C$_{10}$H$_{12}$N$_2$ [P2$_1$/c, No. 14], at 1 GPa by CAM-B3LYP → computed electronic band gap 7.9 eV
C$_{12}$H$_{10}$Cl$_2$HgN$_2$O$_4$ [P-1, No. 2] by DFT-LDA → computed electronic band gap 2.1 eV
Pt6TeSe7 [Cm] by HSEsol → computed electronic band gap 0.0 eV
TiMoS2Te2 [P-6m2] by SCAN → computed electronic band gap 0.0 eV
LN-type zinc metastannate, +3.6% uniaxial strain along [1-100], other dimensions held by HSE06 hybrid DFT → computed electronic band gap 2.8 eV; vs lab value: unstrained ZnSnO3 (R3c): band gap = 3.4 eV
NaAgI6 [P-1], +0.75% biaxial strain in the (001) plane by DFT (PBEsol) → computed electronic band gap 0.4 eV
D1a WNi$_4$, on the lattice of MnNi4 by HSE06 hybrid DFT → computed electronic band gap 0.0 eV
gallium(III) sulfide (Ga$_2$S$_3$) [I4$_1$md, No. 109] by mTASK → computed electronic band gap 4.2 eV; vs lab value: Ga2S3 (α): band gap = 3.42 eV (77 K, transmission and reflectivity)
ZrTiO4 [P2/c], -2% biaxial strain in the (010) plane by r2SCAN meta-GGA → computed electronic band gap 3.6 eV; vs lab value: unstrained ZrTiO4 (alloy, Pbcn): band gap = 3.65 eV (diffuse reflectance at room temperature)
La$_3$FeInS$_7$ [P6$_3$, No. 173] by DFT (PBEsol) (remark: not the ground state) → computed electronic band gap 0.0 eV
In$_3$GaP$_2$Bi$_2$ [Amm2, No. 38] by CAM-B3LYP → computed electronic band gap 0.9 eV
Sc$_2$In$_3$Al$_2$N$_7$ [I4mm, No. 107] by GW (G0W0@r2SCAN) → computed electronic band gap 1.1 eV
C$_4$H$_6$O$_2$Se$_2$ [P-1, No. 2] by r2SCAN+rVV10 → computed electronic band gap 2.0 eV
La$_3$Cu$_2$Zn$_4$ [C2/m, No. 12] by HSE06 hybrid DFT → computed electronic band gap 0.0 eV
HfSn3S4Te4 [C2] by BEEF-vdW → computed electronic band gap 0.0 eV
Sc$_2$ZrCo$_3$ [P4/mmm, No. 123] by HSE06 hybrid DFT → computed electronic band gap 0.0 eV
sodium bismuth sulfide (NaBiS$_2$) [R3m, No. 160], R3m order with 55% unlike pairs by HSE06 hybrid DFT → computed electronic band gap 2.3 eV; vs lab value: NaBiS2 (alloy, Fm-3m): band gap = 1.4 eV (nanostructure, optical absorption)
Hf$_2$TaNbCr$_8$ [P-4m2, No. 115] by HSE06 hybrid DFT → computed electronic band gap 0.0 eV
Rh4CoSi2 [R-3m], spins up-up-down by HSE06 hybrid DFT → computed electronic band gap 0.0 eV
ZrRuSi [P-62m, No. 189] by HSE06 hybrid DFT → computed electronic band gap 0.0 eV; vs lab value: band gap = 0 eV (Fe2P type, a metal, no gap)
Ca$_2$LaNbO$_6$ [C2/m, No. 12] by r2SCAN meta-GGA → computed electronic band gap 3.5 eV
MnFe$_4$Pt$_3$Pd$_4$ [Pmmm, No. 47], +3% shear strain between [100] and [010] by HSE12s (remark: not the ground state) → computed electronic band gap 0.0 eV
Cs$_2$InBr$_4$Cl [I4mm, No. 107] by HSE06 hybrid DFT → computed electronic band gap 3.9 eV
Mn$_6$CO$_2$ [P-31m, No. 162], at 10 GPa by rev-vdW-DF2+SOC → computed electronic band gap 0.0 eV